Calculated properties

According to HSE, LaAuZnAs2 (P3m1, no. 156) has a density of states within about 0.4 eV of the Fermi level of 0.051 states/eV per atom.

At the GGA-PBEsol level, Co3PdN (Pm-3m) shows a density of states within about 0.4 eV of the Fermi level of 1.091 states/eV per atom, a spin polarisation near the Fermi level of -57.87 % and a largest spin moment on one atom of 1.506 μB. In experiments on Co3PdN (Pm-3m), the ordered moment is 1.2 μB (film, for Co, magnetometry).

At the HSE level, PtAu4Ag (Cmc21) shows a density of states within about 0.4 eV of the Fermi level of 0.279 states/eV per atom.

According to HSE, WMo2Al (P42/mmc) has a density of states within about 0.4 eV of the Fermi level of 0.354 states/eV per atom.

According to r2SCAN+D3(BJ), TiSn2TaSe3S5 (Pm, no. 6) has a density of states within about 0.4 eV of the Fermi level of 0.232 states/eV per atom and an energy of mixing from TiSn2TaS8 and TiSn2TaSe8 in the P2/m structure of 2.718 meV/atom.

According to GGA-PBEsol, Fe6Pt3PdNi2 (P4/mmm, no. 123) has a density of states within about 0.4 eV of the Fermi level of 0.808 states/eV per atom, a spin polarisation near the Fermi level of -44.20 %, a shear modulus (Hill average) of 108.7 GPa, a Young's modulus (Hill average) of 279.9 GPa, an elastic constant C11 of 425.5 GPa and an elastic constant C12 of 81.61 GPa.

At the HSE level, a Ge substitutional on As (GeAs) in Sc4Sb2AsTe (P2/m, no. 10) (1/4 substitution) shows a density of states within about 0.4 eV of the Fermi level of 0.233 states/eV per atom.

At the HSE level, Ag6GaSn (P4/mmm) (remark: doubtful) shows a density of states within about 0.4 eV of the Fermi level of 0.239 states/eV per atom.

According to SOGGA11, Ag substituting for Cu in Nb5Cu4Si4 (I4/m) (1 in 12) has a density of states within about 0.4 eV of the Fermi level of 0.355 states/eV per atom.

At the r²SCAN level, BaAg2 (Cmmm, no. 65) (remark: doubtful) shows a density of states within about 0.4 eV of the Fermi level of 0.390 states/eV per atom.

At the HSE level, NiAg2CuO4 (P2/m) shows a density of states within about 0.4 eV of the Fermi level of 0.025 states/eV per atom, a spin polarisation near the Fermi level of 4.08 % and a largest spin moment on one atom of 1.055 μB.

At the r²SCAN level, Fe4CoIr7 (Cmmm, no. 65) (remark: not the ground state) shows a density of states within about 0.4 eV of the Fermi level of 1.002 states/eV per atom, a spin polarisation near the Fermi level of -8.50 %, a largest spin moment on one atom of 3.104 μB and an energy of mixing from Fe5Ir7 and Co5Ir7 in the Cmmm structure of 2.101 meV/atom.